Cu2Ni (C2/m, #12) was studied in r2SCAN+rVV10, where its density of states within about 0.2 eV of the Fermi level equals 0.683 states/eV per atom.
CoZr2Si2 (C2/m, #12) was studied in optB86b-vdW, where its density of states within about 0.2 eV of the Fermi level equals 0.720 states/eV per atom.
Within DFT-HSE06, Au2KSbSe4 (I-42m, #121) is found to have a density of states within about 0.2 eV of the Fermi level of 0.424 states/eV per atom.
Within DFT-r2SCAN, InAu2SnSb2 (P-4m2, #115) (remark: doubtful) is found to have a density of states within about 0.2 eV of the Fermi level of 0.485 states/eV per atom.
Within DFT-r2SCAN, Au2MoTa (Cmmm, #65) (lattice parameters set to TaMoIr2 values) is found to have a density of states within about 0.2 eV of the Fermi level of 0.838 states/eV per atom and a mean Fermi velocity of 3.852 10⁵ m/s.
MoN (P6_3/mmc, #194) ([0001] axis strained by +1.5%, remaining dimensions unchanged) was studied in DFT-r2SCAN, where its density of states within about 0.2 eV of the Fermi level equals 0.357 states/eV per atom, its energy relative to the unstrained cell equals 5.392 meV/atom and its uniaxial stress, positive in tension equals 11.33 GPa.
AgNb2 (P4/nmm, #129) was studied in MS-PBEl, where its density of states within about 0.2 eV of the Fermi level equals 0.796 states/eV per atom.
Al6PdGe2 (P-62m, #189) was studied in DFT-r2SCAN, where its density of states within about 0.2 eV of the Fermi level equals 0.282 states/eV per atom.
Within vdW-DF3-opt1, Nb2Ta2GeSi (P4mm, #99) is found to have a density of states within about 0.2 eV of the Fermi level of 0.509 states/eV per atom.
Within r2SCAN+rVV10, Ag2Pd3Mg (P-3m1, #164) is found to have a density of states within about 0.2 eV of the Fermi level of 0.193 states/eV per atom.
NiCoZr2 (P2_1/m, #11) (+1% equibiaxial strain in (001), other strain components zero) was studied in DFT-PBEsol, where its density of states within about 0.2 eV of the Fermi level equals 0.858 states/eV per atom, its energy relative to the unstrained cell equals 3.356 meV/atom and its mean in-plane stress, positive in tension equals 3.299 GPa.
Ag4TiY (Cmmm, #65) (lattice parameters set to YScAg4 values) was studied in DFT-HSE06, where its density of states within about 0.2 eV of the Fermi level equals 0.320 states/eV per atom, its spin polarisation near the Fermi level equals -7.06 % and its largest spin moment on one atom equals 1.144 μB.
Within r2SCAN+SOC, BaPt2In2 (I4/mmm) is found to have a density of states within about 0.2 eV of the Fermi level of 0.569 states/eV per atom.
GaZnRh2 (P4/mmm, #123) was studied in DFT-r2SCAN, where its density of states within about 0.2 eV of the Fermi level equals 0.264 states/eV per atom and its mean Fermi velocity equals 7.500 10⁵ m/s.
Within DFT (LDA), CoN (F-43m) (-4.5% uniaxial strain along [110]) is found to have a density of states within about 0.2 eV of the Fermi level of 0.677 states/eV per atom, a mean Fermi velocity of 5.054 10⁵ m/s, an energy relative to the unstrained cell of 10.54 meV/atom and a uniaxial stress, positive in tension of -8.146 GPa.
Cd3SeC3 (P-6m2, #187) (lattice parameters set to Ca3SeC3 values) was studied in optB88-vdW, where its density of states within about 0.2 eV of the Fermi level equals 0.473 states/eV per atom.
Within PBEsol+D3(BJ), InGaNBi (Pmn2_1, #31) is found to have a density of states within about 0.2 eV of the Fermi level of 0.220 states/eV per atom.
InHfSc2C (P4/mmm, #123) ([110] axis strained by +1.5%, remaining dimensions unchanged) was studied in DFT-r2SCAN, where its density of states within about 0.2 eV of the Fermi level equals 0.397 states/eV per atom, its energy relative to the unstrained cell equals 2.929 meV/atom and its uniaxial stress, positive in tension equals 3.309 GPa.
Within DFT (LDA), In2RhLa (Cmcm, #63) is found to have a density of states within about 0.2 eV of the Fermi level of 0.458 states/eV per atom.
Within HISS, CuAl2-type CuIn2 (shear strain of +4.5% between the [001] and [100] directions) is found to have a density of states within about 0.2 eV of the Fermi level of 0.259 states/eV per atom, an energy relative to the unstrained cell of 4.258 meV/atom and a shear stress of 1.187 GPa.
ZnMo2Ti3 (Cmmm, #65) was studied in DFT (LDA), where its density of states within about 0.2 eV of the Fermi level equals 0.917 states/eV per atom.
CdMnV (I4mm, #107) was studied in DFT (LDA), where its density of states within about 0.2 eV of the Fermi level equals 0.474 states/eV per atom and its mean Fermi velocity equals 1.712 10⁵ m/s.
Within optB88-vdW, gamma-AlTi is found to have a density of states within about 0.2 eV of the Fermi level of 0.922 states/eV per atom and a mean Fermi velocity of 3.580 10⁵ m/s.
Within r2SCAN+SOC, tetragonal Fe2B (I4/mcm) (at 16 GPa) is found to have a density of states within about 0.2 eV of the Fermi level of 0.494 states/eV per atom, a largest spin moment on one atom of 2.330 μB and a largest orbital moment on one atom, in size of 0.049 μB. Measurements on Fe2B (tetragonal CuAl2-type, I4/mcm) at ambient pressure find an ordered moment of 1.9 μB (for Fe).